First-principles data

formula  symmetry  case  measured  functional  remark  result
BaPbSn2O6  Pmm2  +2% biaxial strain in the (100) plane  -  LAK  -  calculated minimum direct energy gap 1.867 eV
TaWN2  Pmm2  +1.5% biaxial strain in the (001) plane  -  r²SCAN  -  lattice parameter a 2.924 Å; cell parameter along the b axis 8.830 Å; c lattice constant 4.970 Å; density ρ 15.25 g/cm^3; average nearest-neighbor distance 2.210 Å; shortest center-to-vertex distance in the W coordination polyhedron 2.205 Å
LiCrMn3O8  P-1  -  -  GGA-PBEsol  -  volume per atom 10.6 A^3/atom
cadmium(II) iodide  -  free-standing 2D crystal, +4% biaxial strain in its plane  -  GGA-PBE  -  E_strained − E_unstrained 15.59 meV per atom; mean normal membrane stress (tension positive) 1.081 N/m
indium(III) phosphide  P4/nmm  -  -  vdW-DF-cx  -  mean carrier speed at the Fermi energy 3.866 10⁵ m/s
β-Sn3N4  P63/m  -1% uniaxial strain along [0001]  unstrained Sn3N4 (γ, spinel, Fd-3m): band gap 1.6 eV (direct, approximate)  GGA-PBEsol  doubtful: the gap is so narrow that the bands may be crossed or inverted  calculated minimum direct energy gap 0.110 eV
InGa2As3  Imm2  -  -  rev-vdW-DF2  -  formation enthalpy -0.26 eV/atom
Ga3P2Sb  P3m1  -  -  MACE-MPA-0 (machine-learned potential)  -  K0 65 GPa
LiPd2Sn  Fm-3m  -  -  GGA-PBEsol  -  formation enthalpy -0.67 eV/atom
Rh5B4  P63/mmc  -0.5% uniaxial strain along [11-20]  unstrained Rh5B4 (hexagonal, P63/mmc): a = 3.306, c = 20.394 Å, density 9.6 g/cm³ (theoretical density from lattice)  r²SCAN  -  lattice parameter a 3.319 Å; c lattice constant 20.39 Å; density ρ 9.551 g/cm^3; average nearest-neighbor distance 2.121 Å; shortest center-to-vertex distance in the Rh coordination polyhedron 2.068 Å; longest Rh–X distance (X = first-shell neighbor) 2.297 Å
ordered PbTe0.5S0.5  P-4m2  -  -  PET-OMat-S (machine-learned potential)  without LO-TO splitting  highest phonon wavenumber at q = 0 (without LO–TO splitting) 180 cm^-1
ordered Sc0.5In0.5N  C2/m  -  -  GGA-PBEsol  without LO-TO splitting  highest phonon wavenumber at q = 0 (without LO–TO splitting) 583 cm^-1
manganese(II) telluride  Fm-3m  +1.5% biaxial strain in the (111) plane, other dimensions held  -  GGA-PBE  not the ground state; doubtful: it includes the strain energy of another functional's geometry  E_strained − E_unstrained -12.21 meV per atom
Sn3C2Ge  P3m1  -3.6% biaxial strain in the (0001) plane, other dimensions held  -  revTPSS  -  mean density of states in a window of roughly ±0.4 eV centred on EF 0.249 states/eV per atom
ordered GaP0.8As0.2  Imm2  -  -  PET-OMat-S+D3(BJ) (machine-learned potential)  -  K0 78 GPa
Cd2CaN2  I4/mmm  -  -  GGA-PBE  doubtful: it includes the strain energy of another functional's geometry  formation enthalpy 0.21 eV/atom
Pd3Co2NiSi3  Pm  -  -  GGA-PBEsol  -  density ρ 8.621 g/cm^3; average nearest-neighbor distance 2.294 Å; lattice parameter a 5.960 Å; cell parameter along the b axis 3.508 Å; c lattice constant 6.068 Å; β (conventional cell) 118.3 °
MoTe2  -  sheet  -  SCAN  -  conduction band minimum below the vacuum level 3.74 eV
TiTaCo6  P4/mmm  +3% uniaxial strain along [100], other dimensions held  -  GGA-PBEsol  -  average nearest-neighbor distance 2.510 Å; shortest center-to-vertex distance in the Ta coordination polyhedron 2.540 Å; longest Ta–X distance (X = first-shell neighbor) 2.576 Å
BiRhO2S  P4mm  -  -  GGA-PBEsol  -  calculated energy band gap 0.00 eV
Te  Pm-3m  -2.4% biaxial strain in the (001) plane  unstrained Te (hexagonal-rhombohedral, metallic, P3121): density 6.24 g/cm³  GGA-PBE  -  density ρ 6.677 g/cm^3; average nearest-neighbor distance 3.122 Å; shortest center-to-vertex distance in the Te coordination polyhedron 3.122 Å; longest Te–X distance (X = first-shell neighbor) 3.255 Å; strain component in the direction normal to (001) 1.752 %
wurtzite carborundum  -  started as wurtzite  density 3.2 g/cm³ (2H wurtzite, single crystal, X-ray density, X-ray diffraction), a = 3.08 Å (2H, approximate value)  GGA-PBE  -  density ρ 3.170 g/cm^3; average nearest-neighbor distance 1.893 Å; lattice parameter a 3.092 Å; c lattice constant 5.074 Å; minimum distance from Si to any other atom 1.893 Å
B2 BeCo  -  -  -  GGA-PBE  -  elastic stiffness c12 140.4 GPa; elastic stiffness c44 148.6 GPa; largest atomic spin magnetic moment 0.408 Bohr magnetons; direction-averaged Drude plasma frequency 6.972 eV; ρ × λ (directional average) 4.824 10⁻¹⁶ Ω m²; ν_VRH 0.249
Co  Fm-3m  -  volume 11.17 Å³/atom (diffraction)  GGA-PBE  -  volume per atom 11.0 A^3/atom